Simulation summary

| Formula | Symmetry | System | Method | Remark | Result | measured |
|---|---|---|---|---|---|---|
| dicobalt phosphide | Fm3̄m, No. 225 | in the Ir₂P lattice | PET-OMat-S (machine-learned potential) | without LO-TO splitting | highest Γ-point phonon frequency 227 cm⁻¹ | - |
| Al₈Mn₄Zr | I4/mmm, No. 139 | P = 4 GPa | vdW-DF-cx | - | cell volume per atom 13.7 Å³/atom | - |
| vacancy-ordered double perovskite potassium hexachlorotitanate(IV) | - | -1.6% axial strain in the [110] direction | DFT-PBEsol | - | cell volume per atom 25.3 Å³/atom | unstrained K2TiCl6 (Fm-3m): volume 26.08 Å³/atom (diffraction) |
| Al₃AsGa₃N₅ | Cm, No. 8 | +1% equibiaxial strain in (010) | DFT-PBE | - | cell volume per atom 13.0 Å³/atom | - |
| HgZn5Te6 | Pm | - | PET-OMat-S (machine-learned potential) | - | cell volume per atom 30.7 Å³/atom | - |
| β-nickel monoaluminide | - | - | WC | - | electronic density of states near the Fermi level (within about 0.2 eV) 0.414 states/eV per atom; mean magnitude of the group velocity on the Fermi surface 6.994 10⁵ m/s | - |
| rutile titanium(IV) oxide | - | - | DFT-PBE | - | cell volume per atom 10.6 Å³/atom | volume 10.41 Å³/atom (diffraction) |
| CoNi2Ge6 | I4/mmm | on the lattice of CoNi2Si6 | DFT-PBE | - | electronic density of states near the Fermi level (within about 0.2 eV) 0.222 states/eV per atom | - |
| MgCd2ZnO4 | Pm | - | RPBE | - | softest optical mode frequency at q = 0 (negative if unstable) 60.42 cm⁻¹ | - |
| SrCaO2 | R-3m | - | rigid-ion Morse (force field) | - | cell volume per atom 15.2 Å³/atom | - |
| CN₄Ta₂V₃ | P3m1, No. 156 | -2.4% equibiaxial strain in (101̄0) | DFT-PBE | - | electronic density of states near the Fermi level (within about 0.2 eV) 0.363 states/eV per atom; strain-induced change in total energy 27.75 meV/atom; half-trace of the in-plane stress tensor (compression negative) -19.16 GPa | - |
| Al₄CoIr | P4/mmm, No. 123 | - | DFT-PBEsol | - | cell volume per atom 15.8 Å³/atom | - |
| CrGa₂Sc | P4/mmm, No. 123 | - | DFT-PBEsol | not the ground state | D_calc 6.264 g/cm3; average nearest-neighbor distance 2.677 Å; cell length a 3.010 Å; lattice parameter c 6.915 Å; mean Cr-site bond distance (CN = 12) 2.741 Å | - |
| Pt2Ni6GeSi7 | Pm | -3% biaxial strain in the (001) plane, other dimensions held | DFT-r2SCAN | - | electronic density of states near the Fermi level (within about 0.4 eV) 0.277 states/eV per atom; strain-induced change in total energy 33.72 meV/atom; half-trace of the in-plane stress tensor (compression negative) -15.02 GPa | - |
| HfSe₄V | - | two-dimensional (2D) nanosheet | DFT-HSE06 | - | max. atomic spin moment m_s 1.624 μ_B | - |
| NbSe₄Tl₃ | I4̄3m, No. 217 | -1% equibiaxial strain in (110) | DFT-PBE | - | D_calc 6.582 g/cm3; average nearest-neighbor distance 2.737 Å; shortest center-to-vertex distance in the Nb coordination polyhedron 2.416 Å; maximum first-shell bond length around niobium 2.420 Å; ε_⊥ (normal to the (110) plane) 1.139 % | - |